Hg4SSeTe2 (Pm), at 1.5 GPa by SevenNet-0 (machine-learned potential) -> average volume per atom 31.5 A^3/atom
B1 hafnium mononitride by SevenNet-l3i5 (machine-learned potential) -> average volume per atom 11.7 A^3/atom; vs observed: volume 11.53 Å³/atom (diffraction)
Hf<sub>3</sub>SiO<sub>8</sub> (#71), biaxially strained by -2.25% in the (100) plane by GW (G0W0@PBE) -> theoretical band gap 4.38 eV
Ge<sub>2</sub>SbGaTe<sub>5</sub> (#156), biaxially strained by -1.6% in the (0001) plane by rev-vdW-DF2 -> strain perpendicular to the (0001) plane 1.741 %
Pt<sub>4</sub>GeSi<sub>3</sub> (#160) by PET-OMat-S (machine-learned potential) (remark: without LO-TO splitting) -> highest Γ-point phonon frequency 308 cm^-1
strontium lead tin oxide (SrPbSn<sub>2</sub>O<sub>6</sub>) (#25) by mBJ -> theoretical band gap 2.28 eV
MoCrNi<sub>2</sub> intermetallic (#123), +2.4% (001) biaxial strain, out-of-plane dimension fixed by PET-MAD-S 1.6 (machine-learned potential) -> strain energy per atom 22.38 meV per atom, average of the two in-plane principal stresses (tension taken as positive) 11.81 GPa
InBSbAs (#160) by r²SCAN -> formation enthalpy 0.11 eV/atom